Computed values

According to PET-OMat-S (machine-learned potential), rocksalt ScN has a modulus of rigidity (Hill average) of 152.5 GPa, a Hill-averaged Young's modulus of 363.3 GPa, a single-crystal elastic constant C11 of 379.3 GPa, a single-crystal elastic constant C12 of 104.4 GPa, a single-crystal elastic constant C44 of 163.5 GPa and a Poisson's ratio (Voigt–Reuss–Hill average) of 0.191.

According to WC, FePt (space group Pm-3m) (remark: not the ground state) has a magnetic moment per atom of 1.7 μB/atom. Experiment gives FePt (L1_0, P4/mmm) a saturation moment per atom of 1.7 μB (approximate value, magnetometry).

According to EAM (force field), ordered Zr0.5Ti0.5Cu (space group P4mm) has a modulus of rigidity (Hill average) of 40.37 GPa, a Hill-averaged Young's modulus of 108.8 GPa, a single-crystal elastic constant C11 of 201.5 GPa, a single-crystal elastic constant C12 of 44.94 GPa, a single-crystal elastic constant C13 of 107.8 GPa and a single-crystal elastic constant C33 of 145.3 GPa.

At the LDA level, ScZnInO4 (space group R3m) (remark: doubtful) shows a harmonic mean of the directional hole effective masses of 1.832 m_e.

According to PBEsol, Ga3P2As (space group Cm) has an effective mass of electrons of 0.16 m_e.

According to PBEsol, paraelectric TaLiO3 (uniaxially strained by -0.75% along [1-100]) has a mean transverse strain ε_trans of 0.177 %.

According to PBE+D3(BJ), TiZrS2Se2 (space group P3m1) has a cell volume per atom of 21 Å3/atom.

At the PET-OMat-S (machine-learned potential) level, AlScO3 (space group R32) (uniaxially strained by -2.4% along [0001]) shows a strain-induced change in total energy of 4.283 meV/atom and an applied uniaxial stress (σ > 0 for tension) of -5.920 GPa.

At the LDA level, ordered Sn0.5Si0.5C (space group P3m1) (remark: without LO-TO splitting) shows an ω_max(Γ) of 800 cm-1.

At the RPBE level, SnAl2BaO6 (space group R32) (remark: doubtful: it includes the strain energy of another functional's geometry) shows a ΔE_f of -2.3 eV atom⁻¹.

At the MACE-MPA-0 (machine-learned potential) level, NbTa2HfN4 (space group P2/m) shows a softest optical mode frequency at q = 0 (negative if unstable) of -130.3 cm-1.

According to MACE-MPA-0 (machine-learned potential), TiCrCN (space group Cm) (+3% (001) biaxial strain, out-of-plane dimension fixed) has a strain-induced change in total energy of 23.18 meV/atom and an average in-plane stress (tensile positive) of 13.44 GPa.

According to r2SCAN, PbGe2C (space group P-6m2) has a ΔE_f of 0.6 eV atom⁻¹.

At the PET-MAD-S 1.6 (machine-learned potential) level, W4K3S12 (space group Im-3m) (at 8 GPa) shows a cell volume per atom of 21 Å3/atom.

According to GFN1-xTB (tight binding), 8H-SiC ((0001)-plane biaxial strain: -1.5%) has an effective mass of electrons of 0.54 m_e. Measurements on unstrained SiC (phase not stated) find an electron mass of 0.6 m_e (mean value).

At the PBE0@PBE level, α-CsCl (space group Pm-3m) (+1% biaxial strain in the (111) plane, other dimensions held) shows a calculated VBM–CBM gap of 7.4 eV. When unstrained CsCl (Pm-3m) is measured, the band gap is 8.3 eV.

At the SevenNet-l3i5 (machine-learned potential) level, TiSe (space group P63/mmc) (remark: without LO-TO splitting) shows an ω_max(Γ) of 204 cm-1.

At the r2SCAN level, ordered Ga0.8Al0.2P (space group R3m) (+6.75% shear deformation between [11-20] and [1-100]) shows an effective mass of electrons of 0.37 m_e.

According to LDA, In2SbI (space group P63mc) has an effective mass of electrons of 0.38 m_e.

According to PET-OMat-S (machine-learned potential), V2ZrNbSi4 (space group Pmm2) has a softest optical mode frequency at q = 0 (negative if unstable) of 61.96 cm-1.

At the PBE level, Co2Fe2N (space group P4/mmm) ((001)-plane biaxial strain: +1.6%) shows a cell volume per atom of 11 Å3/atom.

According to PBEsol, TiSnBa2O6 (space group Fm-3m) (uniaxially strained by -2% along [110]) has a mass density of 6.743 g/cm^3, a mean NN distance of 2.147 Å, a minimum distance from Sn to its nearest neighbors of 2.066 Å, a longest Sn bond length in the first coordination shell of 2.092 Å and a mean transverse strain ε_trans of 0.494 %.

At the PBE level, tetragonal GaAgS2 ((001)-plane biaxial strain: +1%) shows a cell volume per atom of 22 Å3/atom. When unstrained GaAgS2 (I-42d) is measured, the volume is 21.30 Å³/atom (diffraction).

According to PBEsol, MoZrSi4 (space group Cmme) has a calculated VBM–CBM gap of 0.0 eV.

At the LDA level, WNb2CN2 (space group Immm) shows a calculated VBM–CBM gap of 0.0 eV.

According to PBEsol, NiFeLi2O4 (space group I-4m2) ((110)-plane biaxial strain: -0.8%) has a cell volume per atom of 8 Å3/atom.

According to PBEsol, Nb2LiKO6 (space group R32) (at 3 GPa) has a calculated VBM–CBM gap of 2.0 eV.

At the PBEsol level, TlGeI3 (space group R3m) (uniaxially strained by +1.6% along [0001]) shows a cell volume per atom of 40 Å3/atom.

At the LDA level, TiMoS4 (space group P-3m1) (remark: doubtful: the average over energy may be far from the value at the Fermi level itself, and can even change the other way) shows a density of electronic states g(E) within roughly 0.4 eV on either side of the Fermi level of 0.227 states/eV per atom.

According to PBE, a two-dimensional crystal of SnPbO2 (+0.8% equibiaxial in-plane strain) has a valence band maximum below the vacuum level of 4.6 eV.

At the PBEsol level, a two-dimensional crystal of WSSe shows a mean in-plane stiffness (2D Young's modulus) of 123.3 N/m.

According to PW91, NbMo (space group Pm-3m) has a density of electronic states g(E) within roughly 0.2 eV on either side of the Fermi level of 0.587 states/eV per atom, a mean Fermi velocity ⟨v_F⟩ of 8.386 10⁵ m/s and a structural energy difference relative to the R-3m form of -373.1 meV/atom.